crystal & space group & system & functional & remark & result & measured \\
\hline
K2TlInSb2 & Cm & on the lattice of K2AlInSb2 & TPSSh & - & calculated minimum direct energy gap 0.850 eV & - \\
NiAs-type PtSb & P63/mmc & - & HISS+SOC & - & atomic volume 20.3 Å³ per atom & volume = 20.20 Å³/atom (diffraction) \\
InGaAl4As4P2 & Cm & on the lattice of InGaAl4Sb4P2 & B3PW91 & - & calculated minimum direct energy gap 1.313 eV; median photon energy hν for optical transitions 4.737 eV & - \\
Ru5Pt4 & I4/mmm & [110] axis strained uniaxially by +1% & PBEsol & - & atomic volume 14.1 Å³ per atom & - \\
Sr4AgCu3 & Pmm2 & [100] axis strained uniaxially by +0.5% & r²SCAN & - & unit-cell parameter a 4.476 angstrom; b-axis lattice constant 4.501 angstrom; lattice parameter c 11.59 angstrom; ρ_calc 4.614 g/cm^3; mean NN distance 2.895 angstrom; shortest Cu nearest-neighbour distance 2.529 angstrom & - \\
dirubidium uranium hexafluoride (Rb2UF6) & P-62m & - & LDA+U & doubtful & lowest zone-center optical phonon frequency (negative if imaginary) 57.62 1/cm & - \\
ZrPd6Bi & P4/mmm & - & HSE06 & - & calculated band gap 0.00 eV & - \\
Ba4Co2AuZn & P-6m2 & - & r2SCAN+rVV10 & - & atomic volume 36.0 Å³ per atom & - \\
TiFeBC & P4/nmm & - & PBEsol & not the ground state & N(E) within ~0.2 eV of EF 0.372 states/eV per atom; spin polarisation of the electronic states near the Fermi level -14.17 %; highest spin magnetic moment among all atomic sites 1.430 Bohr magnetons; magneto-crystalline anisotropy energy per atom (positive values indicate an easy axis) 0.047 meV per atom; magnetocrystalline anisotropy energy density (positive for an easy axis) 0.785 MJ/m³; M_orb for the most magnetic atomic species 0.040 Bohr magnetons & - \\
Ta2Re4W & C2/m & - & optB86b-vdW & - & N(E) within ~0.2 eV of EF 0.696 states/eV per atom & - \\
ScPtCuGa & F-43m & - & vdW-DF3-opt1 & - & N(E) within ~0.2 eV of EF 0.488 states/eV per atom; average Fermi velocity 5.577 10⁵ m/s & - \\
ordered SbScSe1.5Te1.5 & R3m & (0001) biaxial strain, ε = -0.5% & r2SCAN+rVV10 & - & calculated minimum direct energy gap 0.749 eV & - \\
Au2In2Sb & P-3m1 & (0001) biaxial strain, ε = -1% & vdW-DF3-opt1 & - & atomic volume 23.9 Å³ per atom & - \\
Pd2Pt2Ni7 & C2/m & - & PBEsol & - & N(E) within ~0.4 eV of EF 1.496 states/eV per atom; spin polarisation of the electronic states near the Fermi level -52.19 %; highest spin magnetic moment among all atomic sites 0.716 Bohr magnetons & - \\
Y3PdIn5 & P-62m & - & PBEsol & - & single-crystal elastic constant C33 122.5 GPa; single-crystal elastic constant C44 64.75 GPa; polycrystalline Poisson's ratio ν (Hill average) 0.246; longitudinal sound velocity vl (polycrystalline) 4.374 km s⁻¹; vt (polycrystal) 2.539 km s⁻¹; Debye characteristic temperature from elastic data 293.8 K & - \\
Cs2SiS3 & C2/m & - & HSE06 & doubtful & hole effective mass (harmonic mean over directions) 2.293 m_e & - \\